Calculated properties

With rev-vdW-DF2, we obtain for Ge2As2Te5 (space group P-3m1) (-1.5% uniaxial strain along [11-20]) a unit-cell parameter a of 4.142 Å, a lattice constant c of 16.79 Å, a theoretical density of 6.266 g/cc, an average nearest-neighbour interatomic distance of 2.904 Å, a minimum distance from As to its nearest neighbors of 2.845 Å and a maximum distance from As to its first-shell neighbors of 3.025 Å. In the lab, unstrained Ge2As2Te5 (trigonal, P-3m1) shows a = 4.084, c = 17.01 Å and a density of 6.3 g/cm³ (X-ray density).
Calculations on TaNaS3 (space group R3c) with GGA-PBE (remark: doubtful) yield a me* of 0.85 m_0.
With rSCAN, we obtain for nitratine (NaNO3) (space group R-3c) a computed electronic band gap of 3.52 eV.
Calculations on HfCaO2S (space group P4/mmm) with PBE0 yield a computed smallest direct gap of 4.726 eV.
With DFT-LDA, we obtain for rutile MgF2 (space group P42/mnm) ((001) biaxial strain, ε = -3.6%) (remark: without LO-TO splitting) a top zone-centre optical mode of 578 1/cm. Experimentally, unstrained MgF2 (P42/mnm) has a highest zone-centre phonon of 515 cm⁻¹ (polarized Raman scattering at room temperature).
Calculations on Al3InO6 (space group R-3) (R-3 ordering, 50% unlike pairs) with GGA-PBE yield an E_form of -2.58 eV per atom.
With PBE+D3(BJ), we obtain for Sn3TiS7Se (space group P3m1) an atomic volume of 22.0 Å3/atom.
With GGA-PBE, we obtain for HfTiC2 (space group P63mc) a hole effective mass (harmonic mean over directions) of 0.737 m_0.